Computed values

With PBEsol, we obtain for argutite (GeO2) (ε_biax = -0.5% in the (001) plane) a lowest optical-branch frequency at the BZ center (negative for an imaginary mode) of 149.7 cm⁻¹, an ε∞ (isotropic average) of 4.386 and an orientationally averaged refractive index in the long-wavelength limit of 2.094. In the lab, unstrained GeO2 (P42/mnm) shows an electronic permittivity of 4.4 (along c). In the lab, unstrained GeO2 (tetragonal, rutile, P42/mnm) shows a refractive index of 2.05. Calculations on Pt2Pd2GeSi3 (space group Pm) with PET-OMat-S (machine-learned potential) yield a lowest optical-branch frequency at the BZ center (negative for an imaginary mode) of 50.25 cm⁻¹.